Calculated properties

crystal	space group	case	expt.	theory	remark	volume [Å^3/atom]
Si₂CGe	#187	-	-	r²SCAN+rVV10	-	20.8
ZnMn₂Te₄	#227	-	-	MACE-MPA-0 (machine-learned potential)	-	27.9
ordered AlP₀.₅As₀.₂₅Sb₀.₂₅	#8	-	-	GFN1-xTB (tight binding)	-	22.2
CoNi₃	#139	+1% uniaxial strain along [001]	-	GGA-PBEsol	-	10.5
BiSbSe₃	#8	-	-	PET-MAD-S 1.6+D3(BJ) (machine-learned potential)	-	27.9
trirutile-type Li₂TiF₆	-	-	volume 10.64 Å³/atom (diffraction)	PET-OMat-S+D3(BJ) (machine-learned potential)	-	10.7
wurtzite CdTe	#186	-	CdTe (F-43m): volume 34.01 Å³/atom (diffraction)	CHGNet 0.3.0 (machine-learned potential)	-	36.6
Ta₂NbW₃	#65	+2% biaxial strain in the (001) plane	-	PET-OMAD-S (machine-learned potential)	-	16.8
ordered Nb₀.₅Ta₀.₅N	#187	-	-	GGA-PBE	-	10.9
Si5C4Sn	R3m	at 1.5 GPa	-	GFN1-xTB (tight binding)	-	13.0
PbTiO3	Amm2	-	PbTiO3 (P4mm): volume 12.62 Å³/atom (298 K, diffraction)	MACE-MPA-0 (machine-learned potential)	-	13.1
Pd₂Au	#63	at 4 GPa	-	PET-OMat-S (machine-learned potential)	-	15.8
ordered Mg₀.₅Cd₀.₅Se₀.₂₅Te₀.₇₅	#8	-1.6% uniaxial strain along [001]	-	r²SCAN	-	32.5
CuRh2Se4	Fd-3m	-0.5% biaxial strain in the (110) plane	-	CHGNet 0.3.0 (machine-learned potential)	-	20.0
W2Si3Ge	Amm2	-	-	PET-OMAD-S (machine-learned potential)	-	13.8
WCrB8	C2/m	+3.6% biaxial strain in the (001) plane	-	GGA-PBE	-	8.5
18H-SiC	-	-2% biaxial strain in the (11-20) plane	unstrained SiC (R3m): volume 10.33 Å³/atom (diffraction)	GGA-PBEsol	-	10.0
ZrNb₂H₄	#88	-	-	MACE-MPA-0 (machine-learned potential)	-	9.8
Si₂GeO₆	#21	-1% biaxial strain in the (001) plane	-	rigid-ion Morse (force field)	-	14.8
ordered CaMg₁.₇₅Zn₀.₂₅	#38	-1% biaxial strain in the (001) plane	-	GGA-PBEsol	-	26.0
PbPd3S4	Pmmm	-	-	PET-OMat-S (machine-learned potential)	-	22.1
wurtzite AlN	-	+3% biaxial strain in the (0001) plane	unstrained AlN (P63mc): volume 10.43 Å³/atom (diffraction)	r²SCAN+D4	-	10.7
ordered Ta₀.₅Nb₀.₅WS₄	#1	-1% biaxial strain in the (100) plane	-	PBE+D3(BJ)	doubtful: it relaxed to a cell whose proportions differ from the given one's by over 8%	17.8
ordered CdSe₀.₅Te₀.₅	#156	+3% biaxial strain in the (0001) plane	-	GGA-PBE	-	34.2